Computed values

Substitutional Ir on the Co site (8-fold site) in MnCo₃Ga₄ (space group P4/mmm) (substituted fraction x = 1/12) was studied in r²SCAN (remark: doubtful), where its maximum local spin moment equals 3.363 Bohr magnetons.
Within r²SCAN, Tl₂HgBr₄ (space group C2/m) is found to have a calculated direct gap Eg,dir of 2.223 eV.
The (101) surface of alpha-TeO2 (space group P41212) (8.1 Å film) was studied in r²SCAN, where its surface formation energy equals 0.39 J/m2.
Within GGA-PBEsol, substitutional Fe on the Ru site in RuSn₂ (space group I4/mcm) (substituted fraction x = 1/8) is found to have a unit-cell parameter a of 6.409 Å, a lattice parameter c of 5.604 Å, a mean distance between the dopant and its 10 nearest neighbours of 2.775 Å and a volume change per atom of -0.264 %.
Mn3CoNi4Al8 (space group I4/mmm) was studied in MACE-MPA-0 (machine-learned potential), where its aggregate shear-wave velocity VS equals 3.518 km s⁻¹ and its Debye temperature derived from elastic moduli equals 505.7 K.
Within MACE-MPA-0 (machine-learned potential), substitutional Ga on the Nb site in ferroelectric LiNbO₃ (substituted fraction x = 1/8) is found to have an energy of substitution of 7.08 eV.
Within rev-vdW-DF2, a neutral Hf vacancy defect in HfWN (space group P3m1) (cell size N_atoms = 27) is found to have a DOS within ~0.4 eV of EF of 0.426 states/eV per atom.
Substitutional Mn on the Ru site in C54 RuAl₂ (x_Mn = 6.25%) was studied in HSE06 (remark: doubtful: a missing or small moment may come from starting with too little spin, or none), where its calculated largest energy gap near the Fermi level equals 0.598 eV and its calculated energy separation between the highest filled and lowest empty states equals 0.000 eV. In experiments on undoped RuAl2 (Fddd), the band gap is 0.3 eV (polycrystal, 95% dense, Arrhenius fit of resistivity above 500 K).